BRe3 (Cmcm), at 12 GPa by WC => DOS within ~0.2 eV of EF 0.543 states/eV per atom
LiSb2 (Cmcm), +1.5% biaxial strain parallel to (100) by LDA => DOS within ~0.2 eV of EF 0.338 states/eV per atom
In2N4ScY (Fmmm) by LDA => average electron effective mass 0.19 m0
Ga3Hf3Ti2 (P6_3/mcm), -1.2% biaxial strain parallel to (0001) by PET-OMAD-S (machine-learned potential) => E_strain 4.369 meV atom⁻¹, average in-plane stress (tensile positive) -3.393 GPa
AlGa2N3 (P3m1), +3% biaxial strain parallel to (0001) by r2SCAN => direction-averaged hole mass mh (harmonic mean) 0.484 m0
S6SnTa3 (P6_3/mcm), -3% biaxial strain parallel to (0001) by CHGNet 0.3.0 (machine-learned potential) => V/N 20.9 Å³/atom
NiRu (P4/mmm), uniaxial strain ε = +1.5% along [100] by PBEsol => wavenumber of the lowest-lying optical phonon at the Brillouin zone centre (negative if imaginary) 185.6 cm⁻¹
HfO2 (Pbca) by r2SCAN => V/N 11.5 Å³/atom [experimental value: volume 11.04 Å³/atom (diffraction)]
AlC2Nb3 (P6_3/mmc), uniaxial strain ε = -1.5% along [0001] by PBEsol => V/N 13.1 Å³/atom
CoGeNiSi (P2_1), -0.5% biaxial strain parallel to (100) by MS2 (remark: doubtful: it includes the strain energy of another functional's geometry) => E_strain -3.032 meV atom⁻¹
NbS2TaTe2, atomically thin sheet by PBEsol => mean NN distance 2.552 Å, thickness between the outermost atoms 3.428 Å, cell length a 3.467 Å, b-axis lattice constant 6.019 Å, average distance from the Ta site to its 3 nearest neighbors 2.438 Å
matlockite (PbFCl) (P4/nmm) by PBEsol => cell length a 4.068 Å, unit-cell edge length c 7.193 Å, mass density 7.299 g/cm³, mean NN distance 2.702 Å [experimental value: a = 4.106, c = 7.23 Å (matlockite, 299 K, X-ray diffraction), density 7.05 g/cm³ (tetragonal, 298 K)]
O6Si2Zr (C222), -2.4% biaxial strain parallel to (001) by SevenNet-0 (machine-learned potential) => E_strain 5.984 meV atom⁻¹, average in-plane stress (tensile positive) -2.263 GPa
orthorhombic Sb2Se3 (Pnma), +1% biaxial strain parallel to (100) by r²SCAN+D3(BJ) => calculated energy band gap 1.10 eV [experimental value: unstrained Sb2Se3 (orthorhombic, Pnma): band gap 1.2 eV]
MgCuO2 (P21/m) by MACE-MPA-0 (machine-learned potential) => V/N 10.5 Å³/atom
LaLiNb3O9Sr (P3m1) by PBE => ΔHf -2.76 eV atom⁻¹
BaPO3 (P21/c) by HSE06@PBE => calculated energy band gap 6.67 eV
TiHfSiGe (Pmmm) by r²SCAN+rVV10 => DOS within ~0.2 eV of EF 0.476 states/eV per atom
SSeZr (P3m1) by HSE03 => calculated direct band gap 1.292 eV
Hf2N5Ti2V (I4/mmm) by MACE-MPA-0 (machine-learned potential) (remark: without LO-TO splitting) => highest-frequency Γ mode without LO–TO splitting 629 cm⁻¹
Ag2As2HgMgS6 (P1) by PET-OMat-S (machine-learned potential) => K0 27 GPa
wurtzite CdTe (P63mc) by r2SCAN (remark: without LO-TO splitting) => highest-frequency Γ mode without LO–TO splitting 143 cm⁻¹ [experimental value: CdTe (F-43m): highest zone-centre phonon 141 cm⁻¹ (Raman scattering)]
MnNaO2 (P2/c), -2.4% equibiaxial strain in (010), other strain components zero by PBEsol => mean NN distance 1.996 Å, shortest Na–X distance (X in the first shell) 2.299 Å, longest Na bond length in the first coordination shell 2.350 Å
TaCo2Al (P4/mmm) by PBEsol => elastic Debye temperature θD 432.0 K
Al3Cu (P4/mmm) by PBEsol (remark: doubtful) => ⟨vF⟩ 10.25 10⁵ m/s
HfN2V (R-3m), using the TiVN2 cell parameters by TPSS => DOS within ~0.2 eV of EF 0.405 states/eV per atom, ⟨vF⟩ 5.334 10⁵ m/s
Sr2Hf2O5Te (I422) by PET-MAD-S 1.6 (machine-learned potential) => V/N 16.5 Å³/atom
Pb8S6SeTe (R-3m), uniaxial strain ε = -1.5% along [0001] by SCAN => V/N 27.4 Å³/atom
BaSnNb2O6 (P4/mmm), at 10 GPa by r2SCAN => V/N 12.9 Å³/atom
InTe, atomically thin sheet by LDA (remark: without LO-TO splitting) => highest-frequency Γ mode without LO–TO splitting 210 cm⁻¹
MoSe4W (C2/m) by HSE06@PBE => calculated energy band gap 1.23 eV [experimental value: Mo0.5W0.5Se2 (monolayer, P63/mmc): optical gap 1.65 eV (monolayer, 12 K, photoluminescence)]
AgLiS2Zn (I-4m2) by r2SCAN => calculated direct band gap 1.374 eV